Simulation summary

crystal & space group & case & theory & remark & result & expt. \\
\hline
SO$_2$ & Aea2, No. 41 & at a pressure of 1 GPa & rVV10 & - & volume 16.0 Å³/atom & SO2 (Aea2) at ambient pressure: volume 18.45 Å³/atom (143 K, diffraction) \\
strontium iridium nickel phosphide SrIrNiP$_2$ & I$\bar{4}$m2, No. 119 & - & PBEsol+DMFT & - & largest lasting moment of a d shell in the paramagnet 0.130 μB; largest instantaneous moment of a d shell 1.000 μB; mass enhancement of the quasiparticles 1.146 & - \\
Cs$_3$At$_2$IBr$_3$Cl$_3$ & Cm, No. 8 & constrained to the Fr$_3$At$_2$IBr$_3$Cl$_3$ lattice & DFT (PBEsol) & - & calculated band gap 1.84 eV & - \\
indium vanadium oxide InVO$_2$ & R$\bar{3}$m, No. 166 & sheared by +1.5% between the [0001] and [1$\bar{1}$00] axes & r2SCAN meta-GGA & without LO-TO splitting & highest zone-center phonon frequency 501 cm-1 & - \\
intermetallic NiCu$_3$Ag$_2$ & P$\bar{3}$m1, No. 164 & under uniaxial strain of +1% in the [0001] direction & EAM (force field) & without LO-TO splitting & highest zone-center phonon frequency 255 cm-1 & - \\
Cd$_2$SeS & P$\bar{4}$m2, No. 115 & - & r2SCAN meta-GGA & - & density 5.138 g/cm³; mean distance to the nearest neighbour 2.582 Å; mean distance from S to its 4 nearest neighbours 2.562 Å; mean distance from Se to its 4 nearest neighbours 2.644 Å & - \\
In$_4$PN$_2$Sb & Pm, No. 6 & - & r2SCAN meta-GGA & - & density 6.127 g/cm³; mean distance to the nearest neighbour 2.302 Å; lattice constant a 5.527 Å; lattice constant b 3.864 Å; lattice constant c 8.121 Å; β of the conventional cell 90.38 ° & - \\
Cd4SSe2Te & R3m & -1% biaxial strain in the (10-10) plane & DFT-LDA & - & volume 27.9 Å³/atom & - \\
tungsten ruthenium nitride W$_5$RuN$_6$ & P$\bar{6}$m2, No. 187 & - & DFT (PBEsol) & - & density 15.15 g/cm³; mean distance to the nearest neighbour 2.146 Å; lattice constant a 2.845 Å; lattice constant c 17.27 Å; mean distance from the Ru site to its 6 nearest neighbours 2.321 Å & - \\
Lu$_2$S$_2$BrI & Pmm2, No. 25 & - & r²SCAN+D3(BJ) & - & hole mass (harmonic mean over directions) 0.531 m_e & - \\
intermetallic Ca$_2$PtPd & Fm$\bar{3}$m, No. 225 & - & DFT (PBEsol) & without LO-TO splitting & highest zone-center phonon frequency 227 cm-1 & - \\
GaAl3P2Sb2 & R3m & +2.4% shear strain between [11-20] and [1-100] & r2SCAN meta-GGA & - & lowest optical phonon at the zone centre (negative if imaginary) 46.13 cm⁻¹ & - \\
magnesium lanthanum nickel antimonide MgLaNi$_2$Sb$_2$ & P$\bar{3}$m1, No. 164 & - & PBEsol+DMFT & - & largest lasting moment of a d shell in the paramagnet 0.066 μB; largest instantaneous moment of a d shell 0.912 μB; mass enhancement of the quasiparticles 1.216 & - \\
Cu2Hg2Sc2TeS5 & P1 & - & PET-OMAD-S (machine-learned potential) & without LO-TO splitting & highest zone-center phonon frequency 357 cm-1 & - \\
Zn$_2$Hg$_2$SSe$_2$Te & Pmm2, No. 25 & - & PET-OMAD-S (machine-learned potential) & - & volume 25.8 Å³/atom & - \\
Hf2Si & I4/mcm & -1.2% biaxial strain in the (001) plane & PET-OMAD-S (machine-learned potential) & - & volume 18.0 Å³/atom & - \\